First-principles data

Y₃CuSi₂Al₃ (P6̄2m, #189) | PET-OMAD-S (machine-learned potential) | formation energy from the elements: -0.7 eV per atom
MnVCo₆Ga₄ (C2/m, #12) | PBEsol | formation energy from the elements: -0.3 eV per atom
Cd₃Zn₃S₂Te₄ (P3m1, #156) | MACE-MPA-0 (machine-learned potential) | formation energy from the elements: -0.5 eV per atom
Rb₄SnPbAs₄ (I222, #23) | PET-OMat-S (machine-learned potential) | formation energy from the elements: -0.3 eV per atom
Sn₃SiO₈ (P3, #143) | r2SCAN | formation energy from the elements: -1.8 eV per atom
Co₂RuSi₂ (I4/mmm, #139) | LDA (remark: doubtful: it includes the strain energy of another functional's geometry) | formation energy from the elements: -0.2 eV per atom
Rh₂PdSb (I4/mmm, #139) | LDA | formation energy from the elements: -0.3 eV per atom
RbSiH₂ (C2, #5) | PBEsol | formation energy from the elements: -0.1 eV per atom
SnGeSSe₃ (P3m1, #156) | BEEF-vdW | formation energy from the elements: -0.2 eV per atom
PtGe (R3̄m, #166) | optB88-vdW (remark: doubtful: it includes the strain energy of another functional's geometry) | formation energy from the elements: -0.3 eV per atom [experiment: PtGe (Pnma): formation enthalpy = -90.79 kJ/mol (direct synthesis calorimetry)]
CuInNO (Pmc2₁, #26) | HSE06 | formation energy from the elements: -0.1 eV per atom
Cd₄HgSe₂Te₃ (Imm2, #44) | PET-OMat-S (machine-learned potential) | formation energy from the elements: -0.5 eV per atom
BaAuGa₃ (I4mm, #107) | r²SCAN-L | formation energy from the elements: -0.6 eV per atom
CdAl₂Se₄ (I4̄2m, #121) | PET-OMAD-S (machine-learned potential) | formation energy from the elements: -0.8 eV per atom
HfPtAg₂ (I4/mmm, #139) | LDA | formation energy from the elements: -0.4 eV per atom
Ca₃Hf₂ZrO₉ (Cmmm, #65) | SCAN (remark: doubtful: it includes the strain energy of another functional's geometry) | formation energy from the elements: -3.6 eV per atom